Computed values

| Compound | Space group | lab value | Functional | Remark | Result |
|---|---|---|---|---|---|
| Mn2O3 | P2_1/c | Mn2O3 (Pbca): ordered moment = 3.5 μB (for Mn, 2 K, neutron powder diffraction) | r²SCAN | - | largest atomic moment 3.20 μB; magnetisation 0.00 T; lead of parallel spins over the best other order -27.9 meV per magnetic atom |
| CrNa2O3 | Cmc2_1 | - | r2SCAN+U | the magnetic order is undecided | largest atomic moment 1.53 μB; magnetisation 0.29 T; lead of parallel spins over the best other order 0.2 meV per magnetic atom |
| Cd3Ag2Cs3F12 | P1 | - | GGA-PBE | - | largest atomic moment 0.50 μB; magnetisation 0.00 T; lead of parallel spins over the best other order -5 meV per magnetic atom |
| Fe2EuLaO6 | Pmn2_1 | - | r2SCAN+U | - | largest atomic moment 6.00 μB; magnetisation 0.59 T; lead of parallel spins over the best other order -138 meV per magnetic atom |
| NiSrNa2F6 | P2_1/c | - | r²SCAN | the magnetic order is undecided | largest atomic moment 1.72 μB; magnetisation 0.17 T; lead of parallel spins over the best other order 0.0 meV per magnetic atom |
| CrNaS2 | Fd-3m | CrNaS2 (R-3m): ordered moment = 2.48 μB (for Cr, powder neutron diffraction) | r²SCAN | - | largest atomic moment 2.86 μB; magnetisation 0.50 T |
| Mn2NaF6 | Fdd2 | - | r2SCAN+U | - | largest atomic moment 4.14 μB; magnetisation 0.79 T; lead of parallel spins over the best other order 2 meV per magnetic atom |
| Hg13Mn2Li2O3 | P-1 | - | r²SCAN | - | largest atomic moment 3.97 μB; magnetisation 0.00 T; size of the spin polarisation at Fermi level 0.0 %; lead of parallel spins over the best other order -43 meV per magnetic atom |
| La2CoCrO6 | P-1 | - | r2SCAN+U | - | largest atomic moment 2.99 μB; magnetisation 0.69 T |
| TcVCl6 | P-31m | - | r2SCAN+U+rVV10 | - | largest atomic moment 2.49 μB; magnetisation 0.35 T |
| Mn2CuO4 | I4_1/a | - | r2SCAN+U | - | largest atomic moment 3.32 μB; size of the spin polarisation at Fermi level 100 %; lead of parallel spins over the best other order 19.9 meV per magnetic atom |
| gamma-FeTiH2 | Cmmm | - | GGA-PBE | - | largest atomic moment 1.05 μB; magnetisation 0.00 T; size of the spin polarisation at Fermi level 0.0 %; lead of parallel spins over the best other order -40 meV per magnetic atom |
| GaPtMn6 | P-6m2 | - | r²SCAN | - | largest atomic moment 3.89 μB; magnetisation 0.77 T; size of the spin polarisation at Fermi level 23 %; lead of parallel spins over the best other order -108 meV per magnetic atom |
| Ti2NaCl6 | P-31m | - | rev-vdW-DF2 | the magnetic order is undecided | largest atomic moment 1.11 μB; magnetisation 0.17 T; lead of parallel spins over the best other order 0.0 meV per magnetic atom |
| Cs2CrS2F4 | C2/m | - | r2SCAN+rVV10 | - | largest atomic moment 2.23 μB; magnetisation 0.00 T; lead of parallel spins over the best other order -12 meV per magnetic atom |
| VMgO3 | Cmcm | - | GGA-PBE | - | largest atomic moment 0.69 μB; magnetisation 0.00 T; lead of parallel spins over the best other order -1 meV per magnetic atom |
| Li2NiMoO4 | P-1 | - | r2SCAN+U | - | largest atomic moment 1.66 μB; magnetisation 0.00 T; lead of parallel spins over the best other order -56 meV per magnetic atom |
| Ag3Pd3O8 | R-3m | - | r²SCAN | - | largest atomic moment 0.34 μB; magnetisation 0.07 T; size of the spin polarisation at Fermi level 99 %; lead of parallel spins over the best other order 30.4 meV per magnetic atom |
| MnNiCuSi | F-43m | - | r²SCAN | - | largest atomic moment 3.59 μB; magnetisation 0.98 T; size of the spin polarisation at Fermi level 6 %; lead of parallel spins over the best other order 77 meV per magnetic atom |
| CrLi2N2 | P2_1/c | - | r²SCAN | - | largest atomic moment 1.30 μB; magnetisation 0.00 T; lead of parallel spins over the best other order -69.1 meV per magnetic atom |
| TiKF3 | C2/m | - | r2SCAN+U | - | largest atomic moment 1.40 μB; magnetisation 0.00 T; lead of parallel spins over the best other order -6 meV per magnetic atom |
| Na2FeO3 | Cmc21 | - | r2SCAN+U | - | largest atomic moment 3.04 μB; magnetisation 0.00 T; lead of parallel spins over the best other order -14 meV per magnetic atom |
| BiU3N | Pm-3m | - | r2SCAN+rVV10 | - | largest atomic moment 2.24 μB; magnetisation 1.05 T; size of the spin polarisation at Fermi level 43 %; lead of parallel spins over the best other order 49 meV per magnetic atom |
| Al2Pt3Ce | P6/mmm | - | GGA-PBE | - | largest atomic moment 0.87 μB; magnetisation 0.00 T; size of the spin polarisation at Fermi level 0.0 %; lead of parallel spins over the best other order -7 meV per magnetic atom |
| Mn2RbAsS | Cmcm | - | r2SCAN+rVV10 | - | largest atomic moment 3.90 μB; magnetisation 0.00 T; lead of parallel spins over the best other order -496 meV per magnetic atom |
| double perovskite MoCrCa2O6 | - | - | r²SCAN | - | largest atomic moment 2.23 μB; magnetisation 0.21 T; size of the spin polarisation at Fermi level 100 %; lead of parallel spins over the best other order 32.9 meV per magnetic atom |
| Cu2NiO3 | Cccm | - | r²SCAN | - | largest atomic moment 0.58 μB; magnetisation 0.00 T; lead of parallel spins over the best other order -33 meV per magnetic atom |
| MnZn3S4 | I-42m | - | r²SCAN | - | largest atomic moment 4.19 μB; magnetisation 0.00 T; lead of parallel spins over the best other order -6 meV per magnetic atom |
| Fe2BiGdO6 | Pmn2_1 | - | r²SCAN | - | largest atomic moment 6.86 μB; magnetisation 0.70 T; lead of parallel spins over the best other order -186 meV per magnetic atom |
| MnMg2O3 | P2/c | - | HSE | - | largest atomic moment 4.22 μB; magnetisation 0.00 T; lead of parallel spins over the best other order -64 meV per magnetic atom |
| FeLaO3 | I4/mcm | FeLaO3 (orthoferrite (perovskite), Pnma): saturation magnetisation = 0.00829 T (298 K, weak net moment of canted antiferromagnet); FeLaO3 (orthorhombic perovskite, Pnma): ordered moment = 4.6 μB (for Fe) | r2SCAN+U | - | largest atomic moment 3.90 μB; magnetisation 0.00 T; lead of parallel spins over the best other order -266 meV per magnetic atom |
| matlockite-type EuBrF | - | - | r²SCAN | the magnetic order is undecided | largest atomic moment 6.78 μB; magnetisation 1.26 T; lead of parallel spins over the best other order 0.0 meV per magnetic atom |